Computed values

Sn (space group Pm-3m) was studied in DFT (PBEsol), where its mass per unit volume equals 7.073 g/cm^3, its average nearest-neighbor distance equals 3.032 angstrom, its lattice constant a equals 3.032 angstrom and its mean Sn-site bond distance (CN = 6) equals 3.032 angstrom. As measured, Sn (I41/amd) has a density of 7304 kg/m³ (293 K). Ni (space group Fm-3m) (spins alternating (001) planes) was studied in DFT (PBE), where its mass per unit volume equals 9.006 g/cm^3 and its average nearest-neighbor distance equals 2.481 angstrom. Experiment gives Ni (Fm-3m) a density of 8.9 g/cm³ (fibre). CuAu2Sb2 (space group I4/mmm) was studied in DFT (PBE), where its mass per unit volume equals 10.41 g/cm^3, its average nearest-neighbor distance equals 2.902 angstrom, its lattice constant a equals 3.792 angstrom, its unit-cell parameter c equals 15.56 angstrom and its mean Cu-site bond distance (CN = 16) equals 3.572 angstrom. RbLaO<sub>2</sub> (space group R-3m, rhombohedral) was studied in DFT-LDA, where its mass per unit volume equals 5.703 g/cm^3, its average nearest-neighbor distance equals 2.551 angstrom, its lattice constant a equals 3.683 angstrom, its unit-cell parameter c equals 19.07 angstrom and its mean Rb-site bond distance (CN = 6) equals 2.926 angstrom. In the lab, RbLaO2 (R-3m) shows a = 3.739, c = 19.64 Å (diffraction). Within DFT (PBEsol), In<sub>4</sub>As<sub>3</sub>Sb (space group Pmm2, orthorhombic) is found to have a mass per unit volume of 5.617 g/cm^3 and an average nearest-neighbor distance of 2.660 angstrom. Within r2SCAN meta-GGA, delafossite ScCuO2 (space group R-3m) is found to have a mass per unit volume of 4.548 g/cm^3, an average nearest-neighbor distance of 1.902 angstrom, a lattice constant a of 3.224 angstrom, a unit-cell parameter c of 17.10 angstrom and a mean Sc-site bond distance (CN = 6) of 2.123 angstrom. Experimentally, ScCuO2 (R-3m) has a = 3.216, c = 17.089 Å (diffraction). Within PBE+D3(BJ), Al<sub>2</sub>SeS (space group R3m, rhombohedral) (R3m ordering, 17% unlike pairs) is found to have a mass per unit volume of 2.994 g/cm^3, an average nearest-neighbor distance of 2.382 angstrom, a lattice constant a of 3.636 angstrom and a unit-cell parameter c of 95.89 angstrom. Within DFT (PBE), SiGe (space group I-4m2) is found to have a mass per unit volume of 4.856 g/cm^3, an average nearest-neighbor distance of 2.600 angstrom, a lattice constant a of 5.017 angstrom, a unit-cell parameter c of 2.737 angstrom and a mean Ge-site bond distance (CN = 6) of 2.646 angstrom. Cd<sub>3</sub>Al (space group P-6m2, hexagonal) was studied in DFT (PBE), where its mass per unit volume equals 7.133 g/cm^3, its average nearest-neighbor distance equals 3.002 angstrom, its lattice constant a equals 3.002 angstrom, its unit-cell parameter c equals 10.86 angstrom and its mean Cd-site bond distance (CN = 12) equals 3.126 angstrom. TiWAl<sub>4</sub> (space group Amm2, orthorhombic) was studied in DFT (PBE), where its mass per unit volume equals 6.000 g/cm^3, its average nearest-neighbor distance equals 2.691 angstrom, its lattice constant a equals 3.728 angstrom, its b equals 3.875 angstrom, its unit-cell parameter c equals 13.01 angstrom and its mean W-site bond distance (CN = 12) equals 2.807 angstrom. Within r2SCAN meta-GGA, NiAl<sub>2</sub> (space group Fm-3m, cubic) is found to have a mass per unit volume of 4.186 g/cm^3, an average nearest-neighbor distance of 2.439 angstrom, a lattice constant a of 5.633 angstrom and a mean Ni-site bond distance (CN = 8) of 2.439 angstrom. Cr4MoN5 (space group P-6m2) was studied in DFT (PBEsol), where its mass per unit volume equals 7.520 g/cm^3, its average nearest-neighbor distance equals 2.024 angstrom, its lattice constant a equals 2.699 angstrom, its unit-cell parameter c equals 13.09 angstrom and its mean Cr-site bond distance (CN = 6) equals 2.014 angstrom. Within DFT (PBEsol), RhCuCd<sub>4</sub> (space group I422, tetragonal) is found to have a mass per unit volume of 9.383 g/cm^3, an average nearest-neighbor distance of 2.702 angstrom, a lattice constant a of 6.395 angstrom, a unit-cell parameter c of 5.332 angstrom and a mean Cu-site bond distance (CN = 10) of 2.709 angstrom. potassium hexachloromolybdate(IV) (K<sub>2</sub>MoCl<sub>6</sub>) (space group Fm-3m, cubic) was studied in DFT (PBEsol), where its mass per unit volume equals 2.794 g/cm^3, its average nearest-neighbor distance equals 2.603 angstrom, its lattice constant a equals 9.725 angstrom and its mean Mo-site bond distance (CN = 6) equals 2.365 angstrom. Measurements on K2MoCl6 (Fm-3m) find a = 9.85 Å (K2PtCl6 type). MgZn<sub>3</sub>Te<sub>4</sub> (space group P3m1, trigonal) was studied in DFT (PBE), where its mass per unit volume equals 4.936 g/cm^3, its average nearest-neighbor distance equals 2.694 angstrom, its lattice constant a equals 4.413 angstrom, its unit-cell parameter c equals 14.58 angstrom and its mean Mg-site bond distance (CN = 4) equals 2.776 angstrom. Bi2Te3-type In2Te3 (space group R-3m) was studied in PBE+D3(BJ), where its mass per unit volume equals 6.784 g/cm^3, its average nearest-neighbor distance equals 2.950 angstrom, its lattice constant a equals 4.285 angstrom, its unit-cell parameter c equals 28.29 angstrom and its mean In-site bond distance (CN = 6) equals 3.017 angstrom. In the lab, it shows a = 4.27, c = 29.65 Å (tetradymite type, high-pressure phase). In the lab, In2Te3 (F-43m) shows a density of 5.75 g/cm³. Within DFT (PBEsol), fluorite-type Al<sub>2</sub>Cu (space group Fm-3m, cubic) (under biaxial strain of -3% in the (001) plane) is found to have a mass per unit volume of 4.293 g/cm^3, an average nearest-neighbor distance of 2.455 angstrom, a shortest Al nearest-neighbour distance of 2.455 angstrom, a longest Al bond length in the first coordination shell of 2.455 angstrom and a strain perpendicular to the (001) plane of 2.743 %. Experimentally, unstrained Al2Cu (θ, I4/mcm) has a density of 4.36 g/cm³. Within r2SCAN meta-GGA, Ag2AlInTe4 (space group I-4) is found to have a mass per unit volume of 5.573 g/cm^3, an average nearest-neighbor distance of 2.699 angstrom, a lattice constant a of 6.441 angstrom, a unit-cell parameter c of 12.47 angstrom and a mean Ag-site bond distance (CN = 4) of 2.796 angstrom. Ga<sub>2</sub>Al<sub>3</sub>BP<sub>6</sub> (space group P3m1, trigonal) was studied in DFT (PBE), where its mass per unit volume equals 2.978 g/cm^3, its average nearest-neighbor distance equals 2.279 angstrom, its lattice constant a equals 3.777 angstrom, its unit-cell parameter c equals 18.82 angstrom and its average distance from the P site to its first coordination shell equals 2.325 angstrom. NbTaMo<sub>2</sub> (space group Fm-3m, cubic) (under biaxial strain of -3% in the (001) plane) was studied in DFT (PBEsol), where its mass per unit volume equals 12.30 g/cm^3, its average nearest-neighbor distance equals 2.735 angstrom, its shortest Ta nearest-neighbour distance equals 2.735 angstrom, its longest Ta bond length in the first coordination shell equals 2.735 angstrom and its strain perpendicular to the (001) plane equals 2.671 %. Within r2SCAN meta-GGA, Pb<sub>2</sub>SbNbO<sub>6</sub> (space group Pmm2, orthorhombic) is found to have a mass per unit volume of 7.413 g/cm^3, an average nearest-neighbor distance of 2.050 angstrom, a lattice constant a of 3.959 angstrom, a b of 8.017 angstrom, a unit-cell parameter c of 5.117 angstrom and a mean Sb-site bond distance (CN = 5) of 2.206 angstrom. Within DFT (PBEsol), BaPbZr<sub>2</sub>O<sub>6</sub> (space group Amm2, orthorhombic) is found to have a mass per unit volume of 7.111 g/cm^3, an average nearest-neighbor distance of 2.174 angstrom, a lattice constant a of 4.158 angstrom, a b of 8.357 angstrom, a unit-cell parameter c of 8.372 angstrom and a mean Ba-site bond distance (CN = 8) of 2.875 angstrom. Within PBE+D3(BJ), Mo<sub>4</sub>S<sub>5</sub>Se<sub>3</sub> (space group P3m1, trigonal) is found to have a mass per unit volume of 5.952 g/cm^3, an average nearest-neighbor distance of 2.433 angstrom, a lattice constant a of 3.195 angstrom, a unit-cell parameter c of 24.64 angstrom and a mean Mo-site bond distance (CN = 6) of 2.448 angstrom. MgZnGa<sub>4</sub>O<sub>8</sub> (space group F-43m, cubic) was studied in r2SCAN meta-GGA, where its mass per unit volume equals 5.666 g/cm^3, its average nearest-neighbor distance equals 1.978 angstrom, its lattice constant a equals 8.350 angstrom and its mean Ga-site bond distance (CN = 6) equals 1.998 angstrom. Ti<sub>3</sub>Mo<sub>5</sub> (space group C2/m, monoclinic) was studied in DFT (PBEsol), where its mass per unit volume equals 8.441 g/cm^3, its average nearest-neighbor distance equals 2.647 angstrom, its lattice constant a equals 10.32 angstrom, its b equals 8.654 angstrom, its unit-cell parameter c equals 2.790 angstrom and its ∠(a, c) of the conventional cell equals 100.3 deg. Within DFT (PBE), HfZr<sub>2</sub>SnO<sub>8</sub> (space group Amm2, orthorhombic) is found to have a mass per unit volume of 7.238 g/cm^3, an average nearest-neighbor distance of 2.057 angstrom, a lattice constant a of 3.589 angstrom, a b of 7.273 angstrom, a unit-cell parameter c of 10.68 angstrom and a mean Sn-site bond distance (CN = 4) of 2.069 angstrom. Within DFT (PBE), Sn2CdZnO4 (space group P4/mmm) is found to have a mass per unit volume of 6.855 g/cm^3, an average nearest-neighbor distance of 2.417 angstrom, a lattice constant a of 4.901 angstrom, a unit-cell parameter c of 4.833 angstrom and a mean Sn-site bond distance (CN = 6) of 2.439 angstrom. Within rVV10, MoNbTe4 (space group P-6m2) is found to have a mass per unit volume of 7.095 g/cm^3, an average nearest-neighbor distance of 2.803 angstrom, a lattice constant a of 3.668 angstrom, a unit-cell parameter c of 14.04 angstrom and a mean Nb-site bond distance (CN = 6) of 2.828 angstrom. AlF3 (space group Pm-3m) was studied in DFT (PBE), where its mass per unit volume equals 2.893 g/cm^3, its average nearest-neighbor distance equals 1.820 angstrom, its lattice constant a equals 3.640 angstrom and its mean Al-site bond distance (CN = 6) equals 1.820 angstrom. As measured, AlF3 (R-3c) has a density of 3.07 g/cm³ (288 to 298 K). face-centered cubic ruthenium was studied in DFT (PBEsol), where its mass per unit volume equals 12.56 g/cm^3, its average nearest-neighbor distance equals 2.663 angstrom, its lattice constant a equals 3.767 angstrom and its mean Ru-site bond distance (CN = 12) equals 2.663 angstrom. In experiments on Ru (hexagonal, P63/mmc), the density is 12.45 g/cm³. AuCr<sub>2</sub>GaO<sub>4</sub> (space group C2/m, monoclinic) was studied in DFT (PBE) (remark: not the ground state), where its mass per unit volume equals 7.472 g/cm^3, its average nearest-neighbor distance equals 2.025 angstrom, its lattice constant a equals 12.76 angstrom, its b equals 2.984 angstrom, its unit-cell parameter c equals 5.122 angstrom and its ∠(a, c) of the conventional cell equals 97.83 deg. fluorite-type magnesium fluoride was studied in DFT (PBEsol), where its mass per unit volume equals 3.467 g/cm^3, its average nearest-neighbor distance equals 2.132 angstrom, its lattice constant a equals 4.924 angstrom and its mean Mg-site bond distance (CN = 8) equals 2.132 angstrom. Experimentally, MgF2 (P42/mnm) has a density of 3.2 g/cm³ (polycrystal, hot-pressed).